Simulation summary

At the r²SCAN level, triclinic MnMg2N3 in P-1 shows a calculated band gap of 0.74 eV.
At the v2-sregTM level, orthorhombic PbGe3Se2Te2 in Fmm2 shows a calculated band gap of 0.38 eV.
At the r2SCAN+rVV10 level, C4H6N6O3 in C2/c shows a calculated band gap of 2.42 eV.
Experimentally, Ca3N2 (α, anti-bixbyite, Ia-3) has a band gap of 1.55 eV. At the r2SCANh level, rhombohedral Ca3N2 in R-3c shows a calculated band gap of 1.75 eV.
According to GGA-PBEsol, orthorhombic RuMo3Nb4 in Pmmm ((001) biaxial strain, ε = -1%) has a calculated band gap of 0.00 eV.
At the HSE06 level, trigonal CoCdCsH6 in P312 (under 9 GPa) shows a calculated band gap of 3.33 eV.
At the HSE06 level, MgTiPt6 in P4/mmm shows a calculated band gap of 0.00 eV.
As measured, unstrained Si3N4 (cubic spinel, Fd-3m) has a band gap of 4.8 eV (powder, soft X-ray absorption and emission spectroscopy). According to r2SCAN0, gamma-Si3N4 in Fd-3m (+0.8% uniaxial strain parallel to [110]) has a calculated band gap of 5.81 eV.
As measured, unstrained BN (P-6m2) has an optical gap of 6.04 eV (deep-UV cryogenic micro-photoluminescence of the exciton). According to LDA, hexagonal BN in P-6m2 (uniaxial ε_[1-100] = +3%, ε_⊥ = 0) has a calculated band gap of 4.03 eV.
At the r²SCAN level, trigonal Mo2CrNbC2N2 in P-3m1 shows a calculated band gap of 0.00 eV.
According to HSE06, orthorhombic CrTi2CN2 in Fmm2 (under 12 GPa) has a calculated band gap of 0.00 eV.
According to optPBE-vdW, rhombohedral NiCoFeMn in R3m ((0001) biaxial strain, ε = +4.5%) has a calculated band gap of 0.00 eV.
At the HSE06 level, SrCuO6I in P312 (remark: doubtful: the run may have ended in a false, metastable or unconverged electronic or spin state) shows a calculated band gap of 0.00 eV.
At the mBEEF level, Ba2ZrS2Te2 in I4/mmm (+1.5% uniaxial strain along [001]) shows a calculated band gap of 0.50 eV.
At the PBEsol+SOC level, hexagonal MnCaPH in P63mc (remark: not the ground state) shows a calculated band gap of 0.00 eV.
At the HSE06+D3 level, C2N4O4S3 in C2/c shows a calculated band gap of 2.80 eV.